Computed values

Q: What does HSE06 give for ordered PbZr₀.₅Ti₀.₅O₃ in R3, No. 146?
A: The calculated bandgap energy is 3.87 eV.

Task: estimate the G0W0 with spin-orbit coupling result for thortveitite-type Cd₂As₂O₇.
Answer: calculated bandgap energy 4.43 eV

Task: estimate the r²SCAN+rVV10 result for anti-Ruddlesden-Popper Ca4Sb2O in I4/mmm.
Answer: calculated bandgap energy 1.23 eV

Task: estimate the HSE06 result for LiInSnSe₄ in I4̄, No. 82.
Answer: calculated bandgap energy 2.26 eV

Task: estimate the PBEsol result for CaMg₇B₂ in P3m1, No. 156.
Answer: calculated bandgap energy 0.00 eV

Task: estimate the HSE06 result for Ba₂B₃S₆F in P6̄c2, No. 188.
Answer: calculated bandgap energy 3.88 eV

Task: estimate the HSE06 result for NaBaP in P4/nmm, No. 129.
Answer: calculated bandgap energy 1.06 eV

Q: What does HSE06 give for Li₆NCl₃ in I4/m, No. 87?
A: The calculated bandgap energy is 3.77 eV.

Task: estimate the r2SCAN result for NiZnGe in F4̄3m, No. 216.
Answer: calculated bandgap energy 0.00 eV

Q: What does HSE06 give for ordered Cs₀.₅Li₀.₅Cl in P4/nmm, No. 129?
A: The calculated bandgap energy is 6.64 eV.

Q: What does r2SCAN give for CsAuCd₄As₂ in R3̄m, No. 166?
A: The calculated bandgap energy is 0.00 eV.

Task: estimate the HSE06 result for Hg₂MoO₄ in I222, No. 23.
Answer: calculated bandgap energy 2.65 eV

Q: What does HSE06 give for NaBa₄Nb₃O₁₂ in R3m, No. 160?
A: The calculated bandgap energy is 4.88 eV.

Q: What does r2SCAN give for ordered Zr₀.₅Ti₀.₅ in P6̄m2, No. 187?
A: The calculated bandgap energy is 0.00 eV.

Task: estimate the DD-r²SCANH with spin-orbit coupling result for K₅Br₇ in C2/m, No. 12.
Answer: calculated bandgap energy 4.90 eV

Q: What does r2SCAN give for Li2MgGa3 in I41/amd?
A: The calculated bandgap energy is 0.00 eV.

Task: estimate the r²SCAN+rVV10 result for ZnBeTe₂ in R3m, No. 160.
Answer: calculated bandgap energy 2.14 eV

Q: What does HSE06 give for 2H ε-GaSe?
A: The calculated bandgap energy is 1.86 eV.
Experimentally, GaSe (P-6m2) has a band gap of 2.0 eV (300 K).

Q: What does DD-r²SCANH give for LiTbCr₂O₈ in P4̄n2, No. 118 (remark: 4f levels left out)?
A: The calculated bandgap energy is 5.27 eV.

Task: estimate the r2SCAN result for RbAlF₄ in Ima2, No. 46.
Answer: calculated bandgap energy 8.14 eV

Task: estimate the HSE06 result for SrSnS₂ in Pm, No. 6.
Answer: calculated bandgap energy 0.93 eV

Q: What does r2SCAN give for KF in Cmcm, No. 63?
A: The calculated bandgap energy is 7.15 eV.
Experimentally, KF (Fm-3m) has a band gap of 10.9 eV.

Q: What does HSE06 give for Tl₂BiIBr₄ in Pnma, No. 62?
A: The calculated bandgap energy is 2.43 eV.

Task: estimate the r²SCAN+rVV10 result for orthorhombic perovskite CsCaI₃.
Answer: calculated bandgap energy 4.41 eV